DFT results

Cu2ZnSiS4 (copper zinc silicon sulfide) (space group Ama2, No. 40) by DFT (r2SCAN) → average volume per atom 17.9 Å3/atom; vs observed: Cu2ZnSiS4 (Pmn21): volume = 18.26 Å³/atom (296 K, diffraction)
InGa6As3Sb4 (space group R3m, No. 160), under biaxial strain of -2% in the (0001) plane by DFT (PBEsol) → average volume per atom 26.1 Å3/atom
Ca2Co2CuO5 (space group Amm2), +1% biaxial strain in the (001) plane by DFT (PBEsol) (remark: doubtful) → average volume per atom 11.5 Å3/atom
Li3VO4 (lithium orthovanadate) (space group P2/c, No. 13), -3% [010] uniaxial strain by hybrid DFT (HSE06) → average volume per atom 8.2 Å3/atom; vs observed: unstrained Li3VO4 (Pmn21): volume = 10.65 Å³/atom (diffraction)
Co3NiCu2 (space group P4mm, No. 99) by PET-OMat-S (machine-learned potential) → average volume per atom 11.2 Å3/atom
ScInSe2 (space group R-3m) by SevenNet-0 (machine-learned potential) → average volume per atom 26.1 Å3/atom
MoMn2B4 (space group Immm, No. 71) by PET-OMat-S (machine-learned potential) → average volume per atom 8.5 Å3/atom
Ag2CdS2 (space group P21/c) by DFT (PBEsol) → average volume per atom 19.7 Å3/atom
AgHgPS2O2 (space group C2, No. 5) by SG4 → average volume per atom 19.7 Å3/atom
AgGaTe2 (silver gallium telluride) (space group Amm2, No. 38), -2.4% [010] uniaxial strain by PET-MAD-S 1.6 (machine-learned potential) → average volume per atom 31.1 Å3/atom; vs observed: unstrained AgGaTe2 (I-42d): volume = 29.51 Å³/atom (diffraction)
AsS2 (space group C2/m) by vdW-DF → average volume per atom 25.3 Å3/atom
C10H10O4S2 (space group P-1, No. 2), at p = 6 GPa by rVV10 → average volume per atom 8.2 Å3/atom; vs observed: C10H10O4S2 (P-1) at ambient pressure: volume = 10.29 Å³/atom (296 K, diffraction)
ordered Si0.5Ge0.5C (space group P3m1, No. 156) by hybrid DFT (HSE06) → average volume per atom 11.0 Å3/atom
HgSnF6 (space group R-3) by PET-OMat-S (machine-learned potential) → average volume per atom 16.9 Å3/atom
In2Ga2PSb3 (space group R-3m, No. 166) by r2SCAN+D3(BJ)-ATM → average volume per atom 23.7 Å3/atom
PtSeTe (space group P3m1, No. 156) by r2SCAN+rVV10 → average volume per atom 22.7 Å3/atom